[SevenNet-0 (machine-learned potential)] AlScO3 in R3c, #161: average volume per atom = 10.1 A^3/atom [experimental value: AlScO3 (Pnma): volume = 9.30 Å³/atom (283 K, diffraction)]
[r2SCAN meta-GGA] ordered In0.25Al0.75N in Cm, #8, uniaxially strained by -1.5% along [010]: CBM effective mass = 0.26 m0
[PBEsol+U] Sn4ZnCuO10 in Amm2, #38: CBM effective mass = 0.23 m0
[HSEsol] InYN2 in P3m1, #156: computed smallest valence-to-conduction band gap at the same k-point = 1.607 eV
[GGA-PBE] GeTe, sheet: CBM depth below vacuum = 3.36 eV
[LDA (VWN)] TiSi2C3 in I-4m2, #119, (001) in-plane biaxial strain of -2%: computed bandgap energy = 0.70 eV
[PET-OMat-S (machine-learned potential)] BiNi2Br in P-4m2, #115: elastic constant C44 = 6.56 GPa, Hill-averaged Poisson ratio = 0.406, polycrystalline longitudinal elastic wave velocity v_l = 2.970 km s⁻¹, v_t (polycrystal) = 1.184 km s⁻¹, elastic-constant Debye temperature T_D = 142.5 K
[DFT-LDA] GaSBr in Pmmn (remark: doubtful): harmonic mean of the directional hole effective masses = 0.650 m0
[GFN1-xTB (tight binding)] ordered Ge0.4Si0.6 in C2/m, #12, (001) in-plane biaxial strain of -1.2%: total energy per atom referenced to zero strain = 2.701 meV per atom, average in-plane normal stress (+ tensile, − compressive) = -1.589 GPa
[GGA-PBEsol] Co2MoTa in Cmmm, #65, under +2.4% shear between [001] and [100]: total energy per atom referenced to zero strain = 0.555 meV per atom, τ = 0.577 GPa
[GGA-PBEsol] Ni2YB2C in I4/mmm, #139, under 15 GPa pressure: N(E) within ~0.2 eV of E_F = 0.427 states/eV per atom
[HSE06 hybrid DFT] rock-salt VO in Fm-3m, #225, at the lattice parameters of VN: net magnetization = 1.43 μ_B/atom
[PBE+U] thortveitite-type V2Mn2O7: largest local spin magnetic moment μ_spin = 4.570 Bohr magnetons [experimental value: V2Mn2O7 (alpha, triclinic, P-1): ordered moment = 5.19 μB (single crystal, for Mn, 4 K, single-crystal neutron diffraction refinement)]
[GGA-PBEsol] TaOS in Pmn21, #31: a-axis length = 3.097 Å, b lattice parameter = 5.639 Å, c lattice constant = 5.245 Å, crystal density = 8.302 g/cm^3, average nearest-neighbor distance = 2.103 Å
[GGA-PBE] InPd in Pm-3m, #221: N(E) within ~0.2 eV of E_F = 0.341 states/eV per atom, Fermi velocity averaged over the Fermi surface = 10.63 10⁵ m/s
[EAM (force field)] ordered W0.5Mo0.5Al5 in P312, #149: polycrystalline shear modulus in the Voigt-Reuss-Hill approximation = 20.83 GPa, polycrystalline Young's modulus (Hill) = 56.79 GPa, elastic constant C11 = 107.1 GPa, elastic constant C12 = 60.74 GPa, elastic constant C13 = 45.22 GPa, elastic constant C33 = 107.1 GPa
[GGA-PBE] NbTaO5 in Pm, #6: computed smallest valence-to-conduction band gap at the same k-point = 2.424 eV
[MACE-MPA-0 (machine-learned potential)] Ga2AlInAsP3 in Cm: average volume per atom = 22.8 A^3/atom
[GGA-PBEsol] NiAl2 in Immm, -2.4% biaxial strain in the (001) plane, other dimensions held: lowest ω_opt(Γ) (< 0 if imaginary) = 233.1 cm⁻¹
[GGA-PBE] SiO2 in C2/c, #15: average volume per atom = 14.4 A^3/atom [experimental value: volume = 17.22 Å³/atom (diffraction)]
[RPBE] ordered Zr0.5Hf0.5O2 in Pmc21, #26: enthalpy of formation = -3.28 eV/atom
[r2SCAN meta-GGA] NiHI in P63/mmc, #194, at the lattice parameters of VHI: largest local spin magnetic moment μ_spin = 0.988 Bohr magnetons
[rev-vdW-DF2] Pb3GeO4 in Cm, #8, under 3 GPa pressure: average volume per atom = 16.7 A^3/atom
[PW91] Ga2NAs in P3m1, #156 (remark: doubtful: it includes the strain energy of another functional's geometry): enthalpy of formation = -0.06 eV/atom